Calculated properties

compound & symmetry & method & volume [Å³ per atom] & experimental value \\
\hline
SrCaGa4O8 & Imm2 & r2SCAN & 14 & - \\
La$_{3}$S$_{4}$ & I4/mmm & r2SCAN & 29 & La3S4 (I-43d): volume = 23.52 Å³/atom (diffraction) \\
NaAsS$_{2}$ & P2$_{1}$/c & r2SCAN+rVV10 & 23 & volume = 23.00 Å³/atom (diffraction) \\
DySb$_{3}$S$_{6}$ & P2$_{1}$/m & r2SCAN+rVV10 & 24 & - \\
Hf$_{3}$ZnN & Cmcm & r2SCAN & 16 & - \\
InZr2S4 & P2/m & r2SCAN+rVV10 & 25 & - \\
Hg2SnSiP4 & I-4 & r2SCANh & 23 & - \\
Dy$_{2}$BC & C2/m & r2SCAN & 19 & - \\
Na$_{3}$Nb$_{4}$O$_{12}$ & P1 & r2SCAN & 13 & - \\
Pr$_{2}$SeS$_{2}$ & P-3m1 & HSE06 & 27 & - \\
Mg$_{11}$Mn$_{2}$O$_{13}$ & Immm & r2SCAN+U & 10 & - \\
Ti$_{3}$Nb$_{2}$B$_{6}$ & Cmmm & r2SCAN & 10 & - \\